Computed values

At the r²SCAN level, TaHfN (P31m) (on the lattice of TaNbN) shows an average DOS within approximately ±0.2 eV of the Fermi level of 0.336 states/eV per atom.

According to PW91, MoRe (Pm-3m) (remark: doubtful: it includes the strain energy of another functional's geometry) has a heat of formation of 0.10 eV per atom.

According to PBEsol, CsSnI2Br (P4/mmm) (Pmmm order) has an atomic volume of 43.4 Å3/atom.

At the r²SCAN level, K2AgFeF6 (I4/mmm) shows a magnetization M of 0.00 μB per atom.

According to LDA, ordered InSe0.5S0.5 (R3m) (remark: doubtful: the gap is so narrow that the bands may be inverted) has a hole conductivity effective mass (directional harmonic mean) of 0.096 mₑ.

At the PBE level, MgZn6O7 (Imm2) (+3% biaxial strain in the (001) plane) shows a distance from magnesium to the furthest atom in its first coordination sphere of 2.000 angstrom and a strain component in the direction normal to (001) of -4.655 %.

According to PBE, PtAgGa4 (P4/mmm) has an atomic volume of 19.8 Å3/atom.

According to GW (G₀W₀@PBE), rock-salt calcium sulfide has a calculated minimum direct energy gap of 5.162 eV. In the lab, it shows a smallest direct gap of 5.34 eV (NaCl structure, 2 K, at X).

At the PBEsol level, YAl2Si2 (P-3m1) (at 6 GPa) shows a volume change of -6.132 %.

At the SevenNet-0+D3(BJ) (machine-learned potential) level, zinc-blende aluminum nitride shows a total energy per atom referenced to the wurtzite (B4) structure of 14.52 meV atom⁻¹.

According to vdW-DF2, Zr3GeO8 (C2/m) has an electron band mass of 0.57 mₑ.

According to LDA, rutile vanadium dioxide (P42/mnm) (+2% uniaxial strain along [001], other dimensions held) has a calculated energy band gap of 0.00 eV. In experiments on unstrained VO2 (monoclinic M1, P21/c), the band gap is 0.6 eV.

At the PBE level, Cs2TlBiCl6 (Fm-3m) shows a density of 3.817 g/cc, an average distance from each atom to its closest neighbor of 3.033 angstrom, a cell parameter a of 11.58 angstrom and an average Cl-site bond length (2 nearest neighbors) of 2.894 angstrom.

At the PBEsol level, CaPbZr2O6 (Pmm2) (remark: doubtful) shows an electron band mass of 0.90 mₑ.

At the PBE level, CdMg6Se2Te5 (R3m) shows an atomic volume of 32.4 Å3/atom.

At the LDA level, Pb5Zr3Hf2O15 (R3m) shows a calculated minimum direct energy gap of 2.938 eV.

According to MACE-MPA-0 (machine-learned potential), Co2NiAl (P-6m2) has a minimum optical phonon frequency ω_min at the Γ point (imaginary modes negative) of 105.9 cm^-1.

According to PBE, IrPt2 (Immm) (+2% biaxial strain in the (001) plane) (remark: doubtful: the average over energy may be far from the value at the Fermi level itself, and can even change the other way) has an average DOS within approximately ±0.2 eV of the Fermi level of 1.747 states/eV per atom.

At the LDA level, CdSiTe2 (P-6m2) shows a heat of formation of 0.13 eV per atom.

At the r²SCAN level, ordered Ge0.375Si0.625 (Amm2) (+1.5% biaxial strain in the (001) plane) shows an atomic volume of 21.4 Å3/atom.

At the PBE level, BeY3PS4 (P-43m) (-3% biaxial strain in the (001) plane) shows a density of 3.660 g/cc, an average distance from each atom to its closest neighbor of 2.358 angstrom, a minimum first-shell distance around S of 2.042 angstrom, a distance from sulfur to the furthest atom in its first coordination sphere of 2.042 angstrom and a strain component in the direction normal to (001) of 3.586 %.

According to r²SCAN, HfVS4 (P-6m2) (no spin) has an average DOS within approximately ±0.4 eV of the Fermi level of 0.451 states/eV per atom.

At the PBEsol level, ZnWO3 (R-3c) (+0.5% uniaxial strain along [11-20]) shows a calculated energy band gap of 0.00 eV.

At the r²SCAN level, Ni8GeSi7 (Pm) (remark: doubtful: it includes the strain energy of another functional's geometry) shows a heat of formation of -0.44 eV per atom.